Calculated properties

Within DFT (r2SCAN), tetragonal KBaAmO4 [I4mm, tetragonal] is found to have a shortest Am–O bond length of 2.01 Å, a shortest Ba–O bond length of 2.59 Å and a shortest K–O bond length of 2.66 Å. Within DFT (r2SCAN), monoclinic SrCuRuO6 [C2, monoclinic] is found to have a first-order pressure coefficient of the electronic gap of -5.6 meV/GPa, a theoretical dE_g/d ln V of 0.46 eV, a theoretical direct-gap volume deformation potential aV of 0.46 eV, a volume scaling exponent of the magnetic moment of 0.01 and a bulk modulus B of 82.0 GPa. triclinic C10H6CuN6O8 [P-1, triclinic] was studied in r²SCAN+rVV10, where its shortest C–H bond length equals 1.07 Å, its shortest O–N bond length equals 1.22 Å, its shortest C–O bond length equals 1.25 Å, its nearest-neighbour N–N distance equals 1.29 Å, its shortest C–N bond length equals 1.32 Å and its nearest-neighbour C–C distance equals 1.38 Å. orthorhombic Pd5Ga2 [Pnma, orthorhombic] was studied in DFT (r2SCAN), where its R at λ = 450 nm equals 57 %, its R at λ = 550 nm equals 60 %, its R at λ = 633 nm equals 61 % and its R at λ = 650 nm equals 61 %. double perovskite La2CuIrO6 [P2_1/c, monoclinic] was studied in DFT (r2SCAN), where its heat of formation equals -2.30 eV/atom. Within DFT (r2SCAN), rhombohedral Li4CrPu3S8 [R-3m, rhombohedral] is found to have a magnetization of 0.65 T. Within DFT (r2SCAN), Li3OsO4 [P2/c] is found to have a heat of formation of -1.80 eV/atom. Within DFT (r2SCAN), Sm3BiO3 [C2/m] is found to have a me* of 1.60 m₀. monoclinic CuRhF5 [C2/c, monoclinic] was studied in r²SCAN+U+rVV10, where its net magnetization equals 0.14 μB/atom. triclinic AgFeV2O7 [P-1, triclinic] was studied in r²SCAN+U, where its average iron spin moment with its induced spin polarisation included equals 5 μB. Within r²SCAN+rVV10, Cu2InGaTe4 [I-42m] is found to have an absolute value of eQV_zz/h at the indium nucleus of 15.7 MHz, a frequency of the uppermost In NQR line of 2.62 MHz, a zz component of the Ga electric-field-gradient tensor in its principal axis system of -0.82 ×10²¹ V/m², a Ga-site field-gradient asymmetry parameter of 0.00, an absolute value of eQV_zz/h at the gallium nucleus of 3.41 MHz and a frequency of the uppermost Ga NQR line of 1.70 MHz. Within DFT (r2SCAN), tetragonal Ba2Ag4AuGa3 [P-4m2, tetragonal] is found to have a mean atomic volume of 23.8 Å³ per atom. Within DFT (r2SCAN), hexagonal URhIn [P-62m, hexagonal] is found to have a ⟨q_Bader⟩(U) of 1.38 e, a ⟨q_Bader⟩(Rh) of -1.36 e and a ⟨q_Bader⟩(In) of -0.02 e. tetragonal MgTi2W [P4/mmm, tetragonal] was studied in DFT (r2SCAN), where its partial DOS of Ti 3d states at EF per eV and Ti atom equals 1.14 and its partial DOS of W 5d states at EF per eV and W atom equals 0.50. Within hybrid DFT (HSE06), orthorhombic NpTeI [Pmmn, orthorhombic] is found to have a theoretical electronic band gap of 1.87 eV. tetragonal TiPd2Zn [I4/mmm, tetragonal] was studied in DFT (r2SCAN), where its mean atomic volume equals 14.5 Å³ per atom. Within r²SCAN+U, trigonal Ti2OF5 [P3_221, trigonal] is found to have a shortest Ti–O bond length of 1.79 Å and a shortest Ti–F bond length of 1.91 Å. Measurements on HoVO4 (I41/amd) find a band gap of 3.79 eV (optical absorption). Within hybrid DFT (HSE06), HoVO4 [I41/amd] (remark: 4f levels left out) is found to have a theoretical direct gap Eg^dir of 4.48 eV. Within DFT (r2SCAN), tetragonal Co4Zn5 [I4/mmm, tetragonal] is found to have a net magnetization of 0.71 μB/atom. SbP5 [Cm] was studied in r²SCAN+rVV10 shifted to the HSE06 gap, where its refractive index n for 589 nm light polarised almost normal to the a–b plane equals 3.07, its RI at 589 nm (vibration direction 6° from a) equals 3.94 and its refractive index for 589 nm light polarised parallel to the b-axis equals 4.02. Within DFT (r2SCAN), Rh3In4 [R-3m] is found to have a L* of 78, an a* of 2, a CIE 1976 b* coordinate of 13 and a chroma C* of 13. Within hybrid DFT (HSE06), monoclinic SnGe2O6 [C2/c, monoclinic] is found to have a theoretical electronic band gap of 4.22 eV. Within DFT (r2SCAN), AgCuRuF6 [P42nm] is found to have a mass density of 5.24 g/cm3. monoclinic KEu(SeO3)2 [C2/c, monoclinic] was studied in DFT (r2SCAN), where its me* equals 46.00 m₀.